Compound  Space group  System  observed  Theory  Remark  Result
AlGa2N3  Cc  -  -  PET-OMat-S (machine-learned potential)  -  volume 11.4 Å³/atom
CuCo2S4  Fd-3m  at 5 GPa  -  DFT (PBEsol)  without LO-TO splitting  highest zone-center phonon frequency 438 cm-1
ZrTiV2O8  Imm2  -  -  DFT-LDA  -  volume 10.3 Å³/atom
rhombohedral antimony triiodide  R-3  +3% equibiaxial strain in (0001)  unstrained SbI3 (R-3): highest zone-centre phonon = 177 cm⁻¹ (powder, Au mode, dispersed in Nujol, infrared absorption)  PBE+D3(BJ)  without LO-TO splitting  highest zone-center phonon frequency 158 cm-1
SnGe2  C2/m  +3% biaxial strain in the (001) plane  -  MACE-MPA-0 (machine-learned potential)  -  volume 27.9 Å³/atom
Dy2O3  P-3m1  -  Dy2O3 (Ia-3): volume = 15.01 Å³/atom (diffraction)  DFT (PBEsol)  -  volume 13.2 Å³/atom
LiScSTe  Pmm2  -1% equibiaxial strain in (001)  -  r2SCAN0  doubtful: the step to a band edge, which was taken from another method's bands, may not hold here  computed band gap 1.52 eV
gallium phosphate  I-4  -  -  PBE+D3(BJ)  doubtful  hole mass (harmonic mean over directions) 4.129 m_e
HfZr3O8  Pmm2  +1.6% biaxial strain in the (100) plane  -  DFT (PBEsol)  -  hole mass (harmonic mean over directions) 1.210 m_e; energy relative to the unstrained cell 4.662 meV/atom; mean in-plane stress, positive in tension 4.361 GPa
CsRbNaScF6  P4/nmm  -  -  PET-MAD-S 1.6 (machine-learned potential)  -  bulk modulus 42 GPa
PtPdSi2  Cc  +1% biaxial strain in the (010) plane  -  MACE-MPA-0 (machine-learned potential)  -  volume 15.1 Å³/atom
K2HgO2  I4/mmm  -  -  GW (G₀W₀@PBE)  -  computed smallest direct gap 4.235 eV